First-principles data

Cs₂LiIr(CN)₆ (No. 225) | r²SCAN | shear modulus: 5 GPa | Young's modulus: 15 GPa
Al₂GeS (No. 122) | DD-r²SCANH with spin-orbit coupling | theoretical band gap: 1.97 eV
GaCrO3 (C2/c) | HSE | theoretical band gap: 4.66 eV
scheelite-type hafnium germanate | r²SCAN | theoretical least direct gap: 5.14 eV
Rb2SnO2 (P-1) | Kwant, on bands from HSE06 with spin-orbit coupling | peak forward tunnelling current: -5.5 log₁₀ of A/cm² | tunnelling resistance at zero bias: 3.4 log₁₀ of Ω cm² | tunnelling current at a reverse bias of 0.3 V: -1.9 log₁₀ of A/cm²
Ga₈O₅(BO₄)(BO₃)₃ (No. 8) | r²SCAN with independent particles and HSE06's gap | Abbe number: 61.6 | spread of the onset of absorption between polarisations: 0.58 eV | electronic permittivity by independent particles: 2.84 | limiting solar efficiency of a film 500 nm thick: 0.0 % | absorption coefficient at 589 nm: 0.00 per μm
intermetallic Ca₂Au₃Ga₂ (No. 63), wavelength: 555, thickness: 200 | PBEsol, for the best-conducting or the mean polarisation (remark: above a zero of ε1 at 2.26 eV that is too damped to count) | energy of the lowest plasmon for the best-conducting or the mean polarisation: 11.87 eV
InTa₃O₉ (indium tantalum oxide) (No. 11), (102̄)-oriented surface | r²SCAN+rVV10 | surface energy: 1.05 J/m2
Zr₂InC MAX phase | phonons alone in r²SCAN, at 300 K | mean free path of electrons at 300 K in r2SCAN: 14.1 nm
Cd₂ZnTe₃ (cadmium zinc telluride) (No. 9) | G0W0 from r²SCAN (with r²SCAN's spin-orbit coupling added) | theoretical least direct gap by G0W0 with spin-orbit coupling: 1.72 eV | theoretical excess of the least direct gap over the band gap by G0W0 with spin-orbit coupling: 0.00 eV
Cu2Nb2O7 (P-1) | r²SCAN+U (remark: without scattering by spins) | lattice thermal conductivity along a at 300 K by the Boltzmann equation in r2SCAN+U: 2.54 W/(m K) | lattice thermal conductivity along b at 300 K by the Boltzmann equation in r2SCAN+U: 1.56 W/(m K) | lattice thermal conductivity along c at 300 K by the Boltzmann equation in r2SCAN+U: 1.55 W/(m K) | lattice thermal conductivity in its best direction at 300 K by the Boltzmann equation in r2SCAN+U: 2.78 W/(m K) | mean lattice thermal conductivity with one isotope of each element at 300 K by the Boltzmann equation in r2SCAN+U: 1.92 W/(m K)
Hf₇TiO₁₆ (hafnium titanium oxide) (No. 2) | HSE | volume: 11.3 Å³/atom
MgZn₄Se₅ (magnesium zinc selenide) (No. 156) | r²SCAN+rVV10 | net moment: 0.00 μB/atom
Nb3Cu (P4/nmm) | r²SCAN | density: 8.59 g/cm³ | energy above competing phases: 33 meV/atom | cohesive energy: 5.75 eV/atom | states at Fermi level: 0.83 per eV per atom
kappa-aluminum oxide | r²SCAN | density: 3.77 g/cm³ | energy above competing phases: 25 meV/atom | cohesive energy: 6.42 eV/atom; vs experimental value: density = 3.72 g/cm³ (κ); Al2O3 (α, R-3c): cohesive energy = 3052 kJ/mol (0 K, from formation enthalpies)
intermetallic SrCaSn (No. 62), temperature: 300, bands: hse06, carriers: electrons, doping: 19 | r²SCAN's bands fitted to HSE06's (with spin-orbit coupling) | band gap of the bands used, in HSE06 with spin-orbit coupling: 0.64 eV
Cu11V6O26 (P-1) | r²SCAN+U, at 300 K with vibrations | volume at 300 K with vibrations by r2SCAN+U: 11.61 Å³ per atom; vs experimental value: volume = 11.49 Å³/atom (diffraction)
FeTi2O5 (Cmcm) | Boltzmann equation in r²SCAN | share of the lattice thermal conductivity that is tunnelling between modes at 300 K by the Boltzmann equation in r2SCAN: 9.70 % | mean width of the phonons, as a share of their frequency, in r2SCAN at 300 K: 3.4 %
chalcopyrite AGSe (No. 122) | AMSET without the carriers' screening of phonons (r²SCAN's bands fitted to HSE06's, with spin-orbit coupling) | mobility of holes at 600 K by AMSET: 16 cm²/(V s) | peak power factor with holes at 600 K by AMSET: 9.3 μW/(cm K²) | Seebeck coefficient with 10¹⁹ holes per cm³ at 600 K by AMSET: 387 μV/K | peak figure of merit with holes at 600 K for an assumed lattice: 0.37 | mobility of holes at 600 K by AMSET along the second-best axis: 14 cm²/(V s) | rate at which polar phonons scatter holes in the pure crystal at 600 K: 135.8 per ps
Rb₂GeS₃ (No. 12) | r²SCAN+rVV10 | volume: 30.0 Å³/atom; vs experimental value: volume = 30.40 Å³/atom (296 K, diffraction)
GaAl₃O₆ (gallium aluminum oxide) (No. 148) | HSE06, on the structure from r²SCAN, of the electrons alone, at long wavelengths | birefringence in HSE06: 0.013 | refractive index in HSE06: 1.798
IrAl₂Si₂ (iridium aluminum silicide) (No. 12) | r²SCAN | volume: 15.5 Å³/atom
AlTa2O6 (P21/c) | r²SCANh | static permittivity: 23.1
Mg2CoNb2O8 (C2/c) | r²SCAN+U | free path beyond which half of the heat is carried at 300 K by the Boltzmann equation in r2SCAN+U: 28.7 nm | share of the heat-carrying phonons' scattering that is by four-phonon collisions at 300 K by the Boltzmann equation in r2SCAN+U: 6.0 %